r2SCAN (on a learned potential's structures, which DFT didn't relax again where its forces were small, with any size correction from that potential's own relaxations) run on monoclinic magnesium metaborate (MgB₂O₄) (space group C2/c) (remark: here with no correction for the supercell's size) finished: lowest energy barrier for long-range migration of interstitial Cu = 0.731 eV
r2SCAN+rVV10 run on monoclinic In₁₅WSe₁₆S₈ (space group Cm) finished: largest atom-resolved magnetic moment = 0.45 μB, spontaneous magnetization = 0.01 T
r2SCAN+rVV10, against HSE06's band edges run on orthorhombic LiCaSb (lithium calcium antimonide) (space group Pnma), Hᵢ finished: deepest defect level measured from the nearest band edge = 0.02 eV, donor transition level below the conduction band minimum = 1.15 eV, acceptor CTL w.r.t. VBM = 0.02 eV, H⁺ interstitial formation energy at the valence band edge = 1.51 eV
r²SCAN run on orthorhombic IrPTe (space group Pbca) finished: total magnetic moment per atom = 0.00 Bohr magnetons per atom
r²SCAN run on RhSnS (space group Pbca) finished: K_0 = 126 GPa
r2SCAN+rVV10 run on orthorhombic Cu₂MgSiTeSe₃ (space group Pmn2₁) finished: shear modulus G = 23 GPa, elastic modulus (E) = 62 GPa
r²SCAN run on calcium ferrite-type strontium scandate(101) surface finished: surface energy σ = 1.47 J/m2
r²SCAN run on cubic intermetallic GdPdCu₄ (space group F-43m) finished: shear modulus G = 48 GPa, elastic modulus (E) = 128 GPa
RPBE run on tetragonal Ho₄SnSe₃ (holmium tin selenide) (space group I4/mmm), (100) slab finished: RPBE adsorption energy of N = 0.04 eV
r²SCAN run on wurtzite-derived manganese germanium nitride, Znᵢ (remark: with the framework broken) finished: Zn binding energy (one added atom) = -5.03 eV
r²SCAN run on orthorhombic intermetallic MnPd₄ (space group Cmmm) finished: E_form = -0.30 eV/atom
HSE run on triclinic CuGe₁₂Si₁₆P₃ (space group P1), carriers: electrons finished: smallest HSE06 direct gap between the first and second conduction bands near the band edge (up to 5 eV) = 0.20 eV
r2SCAN, initial state alone run on monoclinic KSi₂P₃ (space group C2/c), element: P finished: site-averaged P 2p3/2 BE (initial-state approximation) = 127.09 eV, maximum P 2p3/2 BE difference between sites (initial-state estimate) = 0.90 eV
HSE run on trigonal calcium magnesium nitride (CaMg₂N₂) (space group P-3m1) finished: calculated minimum direct band gap = 3.27 eV, theoretical density = 2.97 g/cc, formation energy with respect to competing phases = -46 meV per atom; vs experiment: band gap 3.25 eV (powder, optical reflectance)
r2SCAN+U run on high-pressure clinoenstatite (MgSiO3) (space group C2/c) finished: calculated VBM–CBM gap = 5.57 eV; vs experiment: MgSiO3 (enstatite, Pbca): band gap 8.8 eV (300 K, normal-incidence specular reflectance)
r2SCAN+rVV10 run on cubic intermetallic LiRhAl₂ (space group Fm-3m) finished: E_form = -0.72 eV/atom